Computed values

When ScHf<sub>3</sub>P<sub>4</sub> (#156) is calculated with DFT (LDA) (remark: doubtful: it includes the strain energy of another functional's geometry), the formation energy is -1.43 eV per atom.
We ran r²SCAN-L on CuSbS (#31) (remark: doubtful: it includes the strain energy of another functional's geometry) and found that its formation energy is -0.15 eV per atom.
We ran hybrid DFT (HSE06) on LiRbGeF<sub>6</sub> (#149) and found that its formation energy is -2.88 eV per atom.
We ran PBEsol+DMFT on spinel Ni<sub>2</sub>GeO<sub>4</sub> (-1.5% [110] uniaxial strain) and found that its largest lasting moment of a d shell in the paramagnet is 1.873 μB and its largest instantaneous moment of a d shell is 1.907 μB.
We ran DFT (PBEsol) on Ga<sub>2</sub>In<sub>3</sub>BSb<sub>6</sub> (#156) ((11-20) in-plane biaxial strain of -1%) and found that its computed band gap is 0.00 eV.
When C<sub>4</sub>H<sub>5</sub>NO<sub>3</sub> (#19) (under 2 GPa pressure) is calculated with r²SCAN+D3(BJ) (remark: doubtful), the mean electron effective mass is 5.87 electron masses.
When FeRuMg<sub>2</sub>O<sub>6</sub> (#146) (R3 atomic arrangement with 54% mixed pairs) is calculated with MGGAC (remark: doubtful), the largest spin moment on one atom is 4.201 μB.
When ReSnS<sub>4</sub> (#156) is calculated with optB86b-vdW, the formation energy is -0.39 eV per atom.
We ran r²SCAN+D3(BJ) on C<sub>12</sub>H<sub>12</sub>CrO<sub>6</sub> (#146) (under 0.5 GPa pressure) and found that its volume is 9.3 Å³ per atom. Experiment gives C12H12CrO6 (R3) at ambient pressure a volume of 10.30 Å³/atom (293 K, diffraction).
When Mg2TaN3 (C2/m) is calculated with AM05 (remark: doubtful: it includes the strain energy of another functional's geometry), the formation energy is -1.11 eV per atom.
When CuRhFe (#129) is calculated with PBEsol+DMFT, the largest lasting moment of a d shell in the paramagnet is 2.099 μB and the largest instantaneous moment of a d shell is 2.534 μB.
When ordered HfSnS<sub>2.5</sub>Se<sub>1.5</sub> (#6) is calculated with HSE06+D3, the computed band gap is 0.67 eV.
We ran HSE06+SOC on TbCs<sub>3</sub>F<sub>6</sub> (#225) and found that its largest spin moment on one atom is 5.809 μB and its largest orbital moment on one atom, in size is 1.208 μB.
We ran hybrid DFT (HSE06) on AgCu<sub>2</sub>Hf<sub>3</sub>S<sub>8</sub> (#166) and found that its computed band gap is 0.00 eV.
When SnGe<sub>4</sub>C (#156) is calculated with SCAN, the density of states within about 0.2 eV of the Fermi level is 0.144 states/eV per atom.
When AuCl<sub>3</sub> (#14) (under 4 GPa pressure) is calculated with GW (G0W0@r²SCAN), the computed smallest direct gap is 2.863 eV.
When GaMnPd<sub>2</sub> (#225) (under 10 GPa pressure) is calculated with DFT (r2SCAN), the net magnetic moment is 1.08 μB per atom.
We ran SOGGA11 on InRhTa<sub>4</sub> (#97) and found that its density of states within about 0.2 eV of the Fermi level is 1.016 states/eV per atom.
We ran hybrid DFT (HSE06) on ordered CdS<sub>0.5</sub>Se<sub>0.25</sub>Te<sub>0.25</sub> (#156) and found that its computed smallest direct gap is 0.839 eV.
We ran DFT (PBEsol) on Hg2Mg3SSe4 (R3m) (+2.4% uniaxial strain along [0001], other dimensions held) (remark: doubtful: the gap is so narrow that the bands may be crossed or inverted) and found that its computed smallest direct gap is 0.099 eV.
When Ta2FeSi2 (P4/mbm) (at 8 GPa) is calculated with DFT (r2SCAN), the volume is 13.6 Å³ per atom.
When NiLa (#63) ((001) in-plane biaxial strain of +1%) is calculated with PBEsol+DMFT, the computed band gap is 0.00 eV. In experiments on unstrained NiLa (Cmcm), the band gap is 0 eV (a metal, no gap).
We ran LAK on NbSe<sub>2</sub> (#194) and found that its density of states within about 0.4 eV of the Fermi level is 0.593 states/eV per atom.
We ran rVV10 on IrAg<sub>2</sub>Cl<sub>6</sub> (#148) and found that its elastic constant C33 is 29.81 GPa, its elastic constant C44 is 9.31 GPa and its Poisson's ratio (Hill average) is 0.331.
We ran DFT (PBEsol) on Cr3Si-type V<sub>3</sub>Ge (+1.5% [110] uniaxial strain) and found that its volume is 13.1 Å³ per atom. When unstrained V3Ge (Pm-3n) is measured, the volume is 13.65 Å³/atom (diffraction).
We ran r²SCAN+D3(BJ) on C<sub>20</sub>H<sub>10</sub>N<sub>2</sub> (#2) (under 3 GPa pressure) and found that its longest distance from H to its first shell of neighbours is 1.083 Å and its change in volume is -12.91 %.
We ran hybrid DFT (HSE06) on HfTi2Pt4Sb4 (Aem2) and found that its formation energy is -1.00 eV per atom.
When LaAg<sub>2</sub>NaP<sub>2</sub> (#164) is calculated with PET-OMAD-S (machine-learned potential), the shear modulus (Hill average) is 32.82 GPa, the Young's modulus (Hill average) is 80.33 GPa, the elastic constant C11 is 148.7 GPa, the elastic constant C12 is 41.92 GPa, the elastic constant C13 is 22.04 GPa and the elastic constant C33 is 45.37 GPa.
We ran r²SCAN-L on GaCuZn<sub>2</sub>Se<sub>4</sub> (#25) and found that its computed band gap is 0.00 eV.
We ran hybrid DFT (HSE06) on V3Se4 (P-1) (+2.25% uniaxial strain along [100], other dimensions held) (remark: doubtful) and found that its net magnetic moment is 0.00 μB per atom.
We ran PET-OMAD-S (machine-learned potential) on ordered Mo<sub>0.5</sub>W<sub>0.5</sub>S<sub>3</sub> (#99) and found that its lowest optical phonon at the zone centre (negative if imaginary) is -90.11 cm⁻¹.
When ScSiO (#12) (using the LaSiO cell parameters) is calculated with hybrid DFT (HSE06) (remark: doubtful), the computed band gap is 0.53 eV.